Experimentally, AlN (F-43m) has a smallest direct gap of 5.93 eV (film, spectroscopic ellipsometry). evGW0@r²SCAN predicts that cubic AlN (space group No. 216) has a theoretical smallest direct gap of 6.446 eV. When unstrained SnCa2O4 (Pbam) is measured, the band gap is 5.05 eV. PBEsol+D3(BJ) predicts that orthorhombic SnCa2O4 (space group No. 55) (-1.5% biaxial strain in the (010) plane) has a theoretical smallest direct gap of 2.884 eV. HSE06 hybrid DFT predicts that tetragonal AlInNa2Te4 (space group No. 82) has a theoretical smallest direct gap of 2.556 eV and a hole mass (harmonic mean over directions) of 0.505 m_e. HSE06 hybrid DFT gives cubic TaYMgBaO6 (space group No. 216) a theoretical smallest direct gap of 4.546 eV and a hole mass (harmonic mean over directions) of 1.133 m_e. HSE06+D3 gives triclinic C5H3BrN2Te2 (space group No. 1) (at 4 GPa) a theoretical smallest direct gap of 1.738 eV and a hole mass (harmonic mean over directions) of 0.431 m_e. HSE06 hybrid DFT predicts that rhombohedral Al5In2P7 (space group No. 160) has a theoretical smallest direct gap of 2.754 eV. HSE06+D3(BJ) gives orthorhombic C5H5NO3 (space group No. 62) a theoretical smallest direct gap of 5.128 eV. GW (G₀W₀@r²SCAN) predicts that monoclinic Bi2Sb4SeTe8 (space group No. 8) (+3.6% biaxial strain in the (001) plane) has a theoretical smallest direct gap of 0.334 eV. mTASK gives Sr3ZnTaNbO9 (space group P3m1) a theoretical smallest direct gap of 4.473 eV. r²SCANh gives tetragonal Sn2PbSrO6 (space group No. 121) (+3% biaxial strain in the (100) plane, other dimensions held) a theoretical smallest direct gap of 2.849 eV and a median energy of the optical transitions of 8.073 eV. In experiments on MgSe (zinc blende, F-43m), the band gap is 4.05 eV (300 K). DFT (PBEsol) gives rhombohedral MgSe (space group No. 160) a theoretical smallest direct gap of 2.522 eV. HSE06 hybrid DFT predicts that trigonal NbTaCa4O9 (space group No. 158) has a theoretical smallest direct gap of 5.811 eV.